titanium(III) oxychloride (TiOCl) [Pmmn, #59]; HSEsol; V/N 18 A^3/atom [lab value: volume 17.14 Å³/atom (diffraction)]
CsYCdSe<sub>3</sub> [Cmcm, #63]; rVV10; V/N 32 A^3/atom [lab value: volume 30.91 Å³/atom (153 K, diffraction)]
LaCuOS [P4/nmm]; SCAN; V/N 17 A^3/atom [lab value: volume 17.00 Å³/atom (diffraction)]
gallium nitride (GaN); revPBE; V/N 12 A^3/atom [lab value: volume 11.52 Å³/atom (diffraction)]
SrAl2O4 [P21]; rev-vdW-DF2; V/N 14 A^3/atom [lab value: volume 13.71 Å³/atom (diffraction)]
lithium perchlorate (LiClO<sub>4</sub>) [Pnma, #62]; rev-vdW-DF2; V/N 12 A^3/atom [lab value: volume 11.91 Å³/atom (173 K, diffraction)]
LiAlSi<sub>2</sub>O<sub>6</sub> [C2/c, #15]; optB86b-vdW; V/N 10 A^3/atom [lab value: volume 9.73 Å³/atom (293 K, diffraction)]
gadolinium hexaboride (GdB<sub>6</sub>) [Pm-3m, #221]; HSE06+D3; V/N 10 A^3/atom [lab value: volume 9.93 Å³/atom (diffraction)]